DFT results

Q: What does hybrid DFT (HSE06) give for Na2Ga2S3Se (C2)?
A: The E_form is -1.06 eV/atom.

Q: What does DFT (PBEsol) give for Ba₆Se₈Zr (Fm3̄m, #225)?
A: The harmonic mean of the directional hole effective masses is 0.622 mₑ, the shear modulus (VRH average) is 21.57 GPa, the Hill-averaged Young's modulus is 54.45 GPa, the C11 is 83.38 GPa and the C12 is 15.52 GPa.

Task: estimate the DFT (LDA) result for ZrGa2 (P6/mmm) (+1.5% shear strain between [0001] and [11-20]) (remark: without LO-TO splitting).
Answer: highest optical phonon frequency at Γ 310 cm⁻¹

Task: estimate the r2SCAN-L result for AuMoZr₂ (Fm3̄m, #225).
Answer: volume per atom 19.3 Å3/atom

Q: What does PET-OMat-S (machine-learned potential) give for AlCoCuTi (Pmmm, #47)?
A: The shear modulus (VRH average) is 57.58 GPa, the Hill-averaged Young's modulus is 152.4 GPa, the Poisson's ratio (Hill) is 0.324, the longitudinal sound velocity vl (polycrystalline) is 5.951 km/s, the vt (polycrystal) is 3.039 km/s and the Debye temperature derived from elastic moduli is 429.6 K.

Task: estimate the PET-OMAD-S (machine-learned potential) result for alpha-tin monosulfide (Pnma, #62) (remark: doubtful: it relaxed to a cell whose proportions differ from the given one's by over 8%).
Answer: volume per atom 23.2 Å3/atom
As measured, it has a volume of 24.54 Å³/atom (diffraction).

Task: estimate the PET-OMat-S (machine-learned potential) result for Cu₂Ga₂SeTe₃ (C2, #5) (-1.2% (001) biaxial strain).
Answer: frequency of the lowest Γ-point optical mode (negative values denote imaginary frequencies) 51.38 cm⁻¹

Task: estimate the r2SCAN+rVV10 result for Al₂As₂In₃P₃ (R3m, #160) (remark: doubtful: it includes the strain energy of another functional's geometry).
Answer: E_form -0.45 eV/atom